Simulation summary

When a neutral Se vacancy (site 2 of 3) in Mg4SSe3 in R3m (32-atom cell, from the pure elements) is calculated with MACE-MPA-0 (machine-learned potential), the ΔEf is 4.4 eV. We ran PBE+D3 on a thin film exposing the (110) face of BP (boron monophosphide) (thickness ≈ 8 Å, Sb substituted for the outermost P) and found that its vacuum work function is 4.2 eV. When PbCdTe2 in R-3m is calculated with PET-OMAD-S (machine-learned potential), the elastic modulus C44 is 24.19 GPa. We ran DFT (r2SCAN) on SrHBr (strontium hydride bromide) in P4/nmm and found that its calculated maximum gap around the Fermi energy is 4.261 eV and its calculated ε(lowest unoccupied) − ε(highest occupied) is 4.261 eV. We ran DFT (PBEsol) on Sb substituting for Te in PtSeTe in P3m1 (16.7% Sb) and found that its density of electronic states g(E) within roughly 0.4 eV on either side of the Fermi level is 0.289 states/eV per atom. When CoNbO4 in C2/m is calculated with DFT (PBEsol), the unit-cell edge length a is 12.09 Å, the length of lattice vector b is 3.776 Å, the c-axis lattice parameter is 6.410 Å, the density is 5.148 g/cm³, the nearest-neighbor distance averaged over all atoms is 1.843 Å and the angle β between the conventional lattice vectors a and c is 107.8 °. In the lab, it shows a = 12.129, b = 3.749, c = 6.512 Å (on the paper's own axes). When the (010) orthorhombic platinum monosilicide surface (slab thickness = 5.4 Å) is calculated with DFT (PBEsol), the nearest-neighbor distance averaged over all atoms is 2.383 Å, the distance between the top and bottom atomic planes of the slab is 3.503 Å and the min. internuclear distance is 2.366 Å. We ran DFT (PBEsol) on V_Al^{0} in InAlN2 in P3m1 (calculated in a cell of 36 atoms) (remark: doubtful: the moment doesn't fit the electron count, so bands are partly filled on this k-mesh) and found that its calculated maximum gap around the Fermi energy is 0.708 eV and its calculated ε(lowest unoccupied) − ε(highest occupied) is 0.000 eV. Experiment gives Al0.5In0.5N (alloy, wurtzite, P63mc) an optical gap of 2.56 eV (film, sputtered on sapphire, degenerate n-type 10^20-10^21 cm-3, Burstein-Moss shifted). We ran DFT (PBEsol) on the (11-20) surface of ZnSiP2 in P3m1 (3.7 Å film) and found that its nearest-neighbor distance averaged over all atoms is 2.190 Å, its distance between the top and bottom atomic planes of the slab is 2.678 Å and its min. internuclear distance is 2.150 Å. When the (100) AgCu2AuSn2 surface in I4mm (slab thickness = 6.3 Å) is calculated with PBE+D3 (remark: doubtful), the density of electronic states g(E) within roughly 0.2 eV on either side of the Fermi level is 0.401 states/eV per atom. When HfO2 in Pca21 is calculated with HSE06@PBE, the calculated smallest valence-to-conduction band gap at the same k-point is 6.572 eV. Experimentally, HfO2 (monoclinic, P21/c) has a smallest direct gap of 5.61 eV (powder, 300 K, diffuse reflectance). When the (100) W3Mo2 surface in C2/m (slab thickness = 19.5 Å) is calculated with DFT-LDA, the density of electronic states g(E) within roughly 0.2 eV on either side of the Fermi level is 0.657 states/eV per atom. When a two-dimensional crystal of Sb2S3 (diantimony trisulfide) in P-3m1 (2L) is calculated with rev-vdW-DF2, the electron band mass is 0.15 m0. We ran PET-OMat-S (machine-learned potential) on InGaS3 in R3c and found that its mean atomic volume is 21 Å³ per atom. We ran PBE+D3(BJ) on a two-dimensional crystal of BiSb3Te6 in Cm (2L) and found that its E_vac − E_CBM is 4.3 eV. When HfZrS2Te2 in Pm is calculated with PBE+D3(BJ), the mean atomic volume is 25 Å³ per atom.